Calculated properties

- CdZnSi2O6 (R3), +4.5% biaxial strain in the (0001) plane: r2SCAN meta-GGA energy difference ΔE with respect to the unstrained lattice 57.38 meV atom⁻¹, average in-plane stress (tensile positive) 20.05 GPa
- AgBiCl4, sheet: GGA-PBEsol average nearest-neighbor distance 2.689 Å, geometric thickness (center to center of the outermost atoms) 3.219 Å, a 3.970 Å, lattice parameter b 7.038 Å, average Ag-site bond length (6 nearest neighbors) 2.768 Å
- hexagonal ScGa₃C₃ (P-6m2, No. 187): GGA-PBEsol bulk elastic modulus 121 GPa
- titanium(IV) oxide(B): DFT-LDA electron band mass 1.88 m₀ [measured: TiO2 (anatase, I41/amd): electron mass = 1 m_e (approximate)]
- rhombohedral perovskite rubidium germanium triiodide, +3% biaxial strain in the (10-10) plane: GGA-PBEsol (remark: doubtful: the k-mesh, or the interpolation on it, may be too coarse) average nearest-neighbor distance 3.026 Å, minimum first-shell coordination distance d_min of I 2.794 Å, longest I–neighbour distance in the first coordination sphere 3.126 Å
- cubic Fe₅Co₃ (Im-3m, No. 229): r²SCAN+rVV10 N(E) within ~0.2 eV of EF 0.234 states/eV per atom, spin polarisation in the vicinity of the Fermi level 11.87 %, maximum spin magnetic moment on a single atom 2.852 μ_B
- tetragonal PbGeTi₂O₆ (P4/mmm, No. 123): DFT-LDA computed minimum direct energy gap 1.813 eV
- hexagonal octalithium silicate (P6₃cm, No. 185), +1.5% shear strain between [11-20] and [1-100]: rigid-ion Morse (force field) energy difference ΔE with respect to the unstrained lattice 0.263 meV atom⁻¹, shear stress σs 0.607 GPa
- MnO2 (P42nm), +1% uniaxial strain along [110]: GGA-PBE (remark: doubtful) reciprocal of the direction-averaged inverse hole effective mass 2.131 m₀
- tetragonal TiRuSi₂ (P4/mmm, No. 123): GGA-PBE ΔEf -0.43 eV/atom
- monoclinic indium pyrosilicate (C2/m, No. 12): r2SCAN meta-GGA (remark: doubtful: it includes the strain energy of another functional's geometry) ΔEf -2.54 eV/atom
- W3MoS8 (P-6m2), +1.5% shear strain between [1-100] and [0001]: GGA-PBEsol computed electronic band gap 0.78 eV [measured: Mo0.25W0.75S2 (alloy, P63/mmc): band gap = 2.27 eV (1 layer, 300 K, scanning tunnelling spectroscopy)]
- KNaH2O2 (Pm), on the lattice of RbNaH2O2: HSE06@PBE computed electronic band gap 4.37 eV
- LaNi2As2 (I4/mmm): rev-vdW-DF2 N(E) within ~0.2 eV of EF 0.457 states/eV per atom
- wurtzite indium monoarsenide, -4.5% biaxial strain in the (0001) plane, other dimensions held: GGA-PBE (remark: without LO-TO splitting) maximum zone-center phonon frequency (no LO-TO splitting) 226 cm^-1 [measured: InAs (P63mc): highest zone-centre phonon = 217.2 cm⁻¹ (nanostructure, 78 K, Raman scattering)]
- C3Si3N8 (P-6): r2SCAN meta-GGA computed electronic band gap 2.73 eV
- tetragonal indium(II) sulfide (I4/mcm, No. 140): MACE-MPA-0 (machine-learned potential) volume per atom 27.0 Å^3/atom [measured: InS (Pnnm): volume = 23.29 Å³/atom (diffraction)]
- orthorhombic LiSbCr₄O₈ (Imm2, No. 44): SevenNet-0 (machine-learned potential) (remark: doubtful; without LO-TO splitting) maximum zone-center phonon frequency (no LO-TO splitting) 599 cm^-1
- orthorhombic Sc₂GaAlN₄ (Pmm2, No. 25): PET-MAD-S 1.6 (machine-learned potential) (remark: without LO-TO splitting) maximum zone-center phonon frequency (no LO-TO splitting) 683 cm^-1
- Y2TaNbO8 (P2): GW (G0W0@PBE) computed minimum direct energy gap 5.621 eV
- Ag4GaAl7 (R3m), on the lattice of Cu4GaAl7: GGA-PBEsol average nearest-neighbor distance 2.477 Å, average Ag-site bond length (8 nearest neighbors) 2.480 Å
- trigonal CdZn₂S₃ (P3m1, No. 156), +1.2% biaxial strain in the (0001) plane: PET-MAD-S 1.6 (machine-learned potential) energy difference ΔE with respect to the unstrained lattice 2.239 meV atom⁻¹, average in-plane stress (tensile positive) 1.388 GPa
- beta-quartz silicon(IV) oxide, +1% uniaxial strain along [1-100]: HSE06@PBE computed minimum direct energy gap 7.737 eV [measured: unstrained SiO2 (P42/mnm): optical gap = 8.75 eV (single crystal, 290 K, optical absorption threshold)]
- orthorhombic TiHfSiGe (Pmm2, No. 25): PET-OMAD-S (machine-learned potential) (remark: without LO-TO splitting) maximum zone-center phonon frequency (no LO-TO splitting) 351 cm^-1
- tetragonal sodium orthothiostannate (P-42₁c, No. 114), -1% uniaxial strain along [110]: DFT-LDA electron band mass 0.28 m₀
- trigonal HfTiVN₃ (P3m1, No. 156): DFT-LDA N(E) within ~0.2 eV of EF 0.466 states/eV per atom
- rhombohedral BaCdF₄ (R-3m, No. 166): GGA-PBEsol (remark: without LO-TO splitting) maximum zone-center phonon frequency (no LO-TO splitting) 337 cm^-1
- NbTe4 (P4/mcc): GGA-PBE volume per atom 30.2 Å^3/atom [measured: volume = 28.88 Å³/atom (diffraction)]
- SnGeBi₄Se₈, sheet: HSE06 hybrid DFT computed minimum direct energy gap 1.286 eV
- Cd3Zn3S5Se (Pmm2): GGA-PBE (remark: doubtful) N(E) within ~0.4 eV of EF 0.104 states/eV per atom
- trigonal MgCdZnO₃ (P3m1, No. 156): GGA-PBEsol (remark: doubtful) static relative permittivity 18.4
- MnFe (Pm-3m): MS2 N(E) within ~0.2 eV of EF 0.797 states/eV per atom, average band velocity magnitude at EF 4.103 10⁵ m/s, spin polarisation in the vicinity of the Fermi level 80.78 %, maximum spin magnetic moment on a single atom 2.640 μ_B